With GFN1-xTB (tight binding), we obtain for In₆AlP₄As₃ (R3m, no. 160) a c44 of 15.64 GPa.
With PBE+rVV10L, we obtain for face-centered cubic Rh a c44 of 196.0 GPa, a Voigt-Reuss-Hill Poisson ratio ν_VRH of 0.251, a longitudinal sound velocity vl (polycrystalline) of 6.281 km s⁻¹, a polycrystalline transverse sound velocity of 3.621 km s⁻¹ and a ΘD (elastic) of 498.0 K. In experiments on it, the C44 is 184.1 GPa (single crystal, 300 K), the Poisson's ratio is 0.26 (fcc, 293 K), the longitudinal speed of sound is 6190 m/s, the transverse speed of sound is 3470 m/s, or 3.47 km/s and the Debye temperature is 480 K (fcc).